[r2SCAN] ordered In0.5Ga0.5F3 [R-3]: lowest Γ-point phonon frequency excluding acoustic modes (imaginary reported as negative) = 134.4 cm⁻¹, mean clamped-ion dielectric constant = 2.240, long-wavelength refractive index n_∞ averaged over polarisation directions = 1.497, birefringence (n_e − n_o) = 0.012
[r2SCAN] KAlS2 [R-3m]: conduction-band effective mass = 0.41 m₀
[HSE06] TaN [P-62m], +1.6% biaxial strain in the (0001) plane, other dimensions held (remark: without LO-TO splitting): highest-frequency Γ mode without LO–TO splitting = 667 cm⁻¹
[r2SCAN] Ba2Cu3AgO4 [C2/m], -1% [010] uniaxial strain (remark: without LO-TO splitting): highest-frequency Γ mode without LO–TO splitting = 619 cm⁻¹
[PET-OMat-S (machine-learned potential)] ordered AgSe0.75S0.25 [Pm]: atomic volume = 22.2 A^3/atom
[GAM] InGa2Al3As6 [P3m1], at the lattice parameters of InGa2Al3P6 (remark: doubtful): mean clamped-ion dielectric constant = 9.621, long-wavelength refractive index n_∞ averaged over polarisation directions = 3.102
[BEEF-vdW] ordered LiIn0.5Al0.5Se0.5S1.5 [P1], biaxial ε_∥ = +0.8%, (001) plane: E(ε) − E(0) = 0.340 meV per atom, mean in-plane stress (negative in compression) = 0.332 GPa
[r2SCAN] ordered CuScSe0.5S0.5Te [C2], at the lattice parameters of Cu2Ga2SeSTe2: lowest Γ-point phonon frequency excluding acoustic modes (imaginary reported as negative) = 23.13 cm⁻¹
[PET-OMAD-S (machine-learned potential)] In2O3 [C2/m], +1.5% [100] uniaxial strain (remark: without LO-TO splitting): highest-frequency Γ mode without LO–TO splitting = 610 cm⁻¹; vs experiment: In2O3 (Ia-3): highest zone-centre phonon 636 cm⁻¹ (at 10 K, by Raman spectroscopy, on a single crystal)
[DD-RSH-CAM] AlHfNbO6 [P-31c]: theoretical minimum direct band gap = 5.347 eV
[PET-OMat-S (machine-learned potential)] Cs4BeAs2 [R-3m]: lowest Γ-point phonon frequency excluding acoustic modes (imaginary reported as negative) = 32.43 cm⁻¹
[r2SCAN] Sr2Y2O5 [C2/m] (remark: without LO-TO splitting): highest-frequency Γ mode without LO–TO splitting = 532 cm⁻¹